Simulation summary

At the HSE06 level, Pb3STe2 (#156) shows a calculated band-gap energy of 1.19 eV.
At the rev-vdW-DF2 level, SnMo2Se8 (#164) shows a calculated band-gap energy of 0.00 eV.
According to WC, ZnSnCl6 (#148) (+3% (0001) biaxial strain) has a calculated band-gap energy of 1.72 eV.
According to PBEsol+DMFT, LaNiO3 (#167) ((0001) biaxial strain, ε∥ = +3%, ε⊥ = 0) has a calculated band-gap energy of 0.00 eV. In experiments on unstrained LaNiO3 (R-3c), the band gap is 0 eV (a metal, no gap).
At the LDA+U level, chromium hexafluoride (#148) shows a calculated band-gap energy of 2.05 eV.
At the HSE06 level, Pd8AuGe2 (#12) shows a calculated band-gap energy of 0.00 eV.
According to HSE12s, UCu2Si2 (#129) has a calculated band-gap energy of 0.00 eV. As measured, UCu2Si2 (I4/mmm) has a band gap of 0 eV (a metal, no gap).
According to LDA, YLiO2 (#194) has a calculated band-gap energy of 3.33 eV.
At the GW (G0W0 from HSE06) level, C3HClTe3 (#14) shows a calculated band-gap energy of 2.01 eV.
According to DD-r²SCANH, C3I3N3 (#167) (P = 3 GPa) has a calculated band-gap energy of 3.98 eV.
According to HSE06, PbTiAs2O8 (#12) ((010) biaxial strain, ε∥ = +4.5%, ε⊥ = 0) has a calculated band-gap energy of 4.19 eV.
At the HSE06@PBE level, sodium bismuth sulfide (#141) (uniaxially strained by -0.5% along [110]) shows a calculated band-gap energy of 1.19 eV. Measurements on NaBiS2 (alloy, Fm-3m) find a band gap of 1.4 eV (nanostructure, optical absorption).
At the optB86b-vdW level, C14H18Br2At2N2 (#2) shows a calculated band-gap energy of 2.40 eV.
At the SCAN level, KBe2BO3H2 (#155) shows a calculated band-gap energy of 5.22 eV.
At the optPBE-vdW level, ZnAlSbSe (#160) (remark: doubtful: the gap is so narrow that the bands may be crossed or inverted) shows a calculated band-gap energy of 0.14 eV.
At the N12-SX level, Mg2CdBr6 (#12) shows a calculated band-gap energy of 4.57 eV.
According to MN12-SX, PdTe5 (#12) has a calculated band-gap energy of 0.00 eV.
At the M06-SX level, Mg6LaSc (P4/mmm) shows a calculated band-gap energy of 0.00 eV.
According to PBEsol, VNi2Al (#123) (-1% (001) biaxial strain) has a calculated band-gap energy of 0.00 eV. Measurements on unstrained VNi2Al (Heusler, Fm-3m) find a band gap of 0 eV (a metal, no gap).
At the vdW-DF2 level, TaIrCoCu (#216) shows a calculated band-gap energy of 0.00 eV.
According to r2SCAN, PtNi7 (#187) (uniaxially strained by +0.5% along [11-20]) has a calculated band-gap energy of 0.00 eV.
According to HSE06, thortveitite-type lutetium pyrosilicate (shear strain of +1.12% between the [001] and [010] directions) has a calculated band-gap energy of 6.51 eV. As measured, unstrained Lu2Si2O7 (C2/m) has an optical gap of 7.15 eV (10 K, exciton peak in synchrotron VUV luminescence excitation).
According to r2SCAN, ScV2O6 (#12) has a calculated band-gap energy of 0.00 eV.
According to HSE06, GeSiC (Ima2) (at 4.5 GPa) has a calculated band-gap energy of 0.00 eV.